DFT results

| Crystal | Space group | System | Theory | Remark | Result | experimental value |
|---|---|---|---|---|---|---|
| CdLa2VO6 | R-3 | - | MS-PBEl | doubtful: it includes the strain energy of another functional's geometry | energy of formation -2.64 eV per atom | - |
| Au$_3$Li | P4/mmm | lattice fixed to that of Au$_3$Zn | LDA | without LO-TO splitting | top optical phonon 416 cm⁻¹ | - |
| Li$_3$N | Pm$\bar{3}$m | under uniaxial strain of +2% in the [001] direction | PET-MAD-S 1.6 (machine-learned potential) | - | energy relative to the unstrained cell 1.962 meV/atom; uniaxial stress, positive in tension 2.110 GPa | - |
| BiSb$_3$S$_4$Te$_2$ | Cm | - | MACE-MPA-0+D3(BJ) (machine-learned potential) | - | lowest optical phonon at the zone centre (negative if imaginary) 47.33 cm⁻¹ | - |
| FrYTe$_2$ | P6$_3$/mmc | - | PET-MAD-S 1.6 (machine-learned potential) | - | volume 40.5 Å³ per atom | - |
| WMnAl | I4mm | - | RPA@r2SCAN | - | energy of formation -0.11 eV per atom | - |
| B3As2Sb | I-4m2 | -2% biaxial strain in the (001) plane | DD-RSH-CAM | - | calculated band gap 1.18 eV | - |
| Y$_2$ZnPd$_3$ | R$\bar{3}$m | - | HISS | - | density of states within about 0.2 eV of the Fermi level 0.404 states/eV per atom | - |
| In$_4$Si$_3$GeO$_{14}$ | P1 | - | MACE-MPA-0+D3(BJ) (machine-learned potential) | doubtful: the cell and its end members may not have kept one structure | energy of mixing from In2Si2O7 and In2Ge2O7 in the P21/c structure 4.067 meV/atom | - |
| CsKRb$_2$Li$_4$Te$_4$ | I4mm | (001) plane strained biaxially by -0.75% | HLE16 | - | mean electronic relative permittivity 3.562; long-wavelength refractive index (mean over directions) 1.887; birefringence (extraordinary less ordinary index) -0.074 | - |
| Cu$_2$ZnSnS$_4$ | I$\bar{4}$ | (001) plane strained biaxially by +2.4% | r²SCAN | - | energy relative to the unstrained cell 5.907 meV/atom; mean in-plane stress, positive in tension 1.947 GPa | - |
| NiAs-type IrSn | P6$_3$/mmc | (11$\bar{2}$0) plane strained biaxially by +1% | GGA-PBEsol | - | volume 19.3 Å³ per atom | unstrained IrSn (P63/mmc): volume = 19.05 Å³/atom (diffraction) |
| PdB$_3$ | P$\bar{6}$m2 | - | HSE06 | - | density of states within about 0.2 eV of the Fermi level 0.253 states/eV per atom; mean Fermi velocity 6.610 10⁵ m/s | - |
| PbTiF6 | Fm-3m | +1.5% uniaxial strain along [001] | r²SCAN | - | density 3.745 g/cm³; mean distance to the nearest neighbour 1.946 Å; shortest distance from F to its first shell of neighbours 1.873 Å; longest distance from F to its first shell of neighbours 1.879 Å; mean transverse strain -0.142 % | - |
| InGa$_5$As$_6$ | P31m | - | HSE06 | - | calculated smallest direct gap 1.085 eV | - |
| Cu$_3$Ga | Pm$\bar{3}$m | - | mBEEF | - | calculated band gap 0.00 eV | - |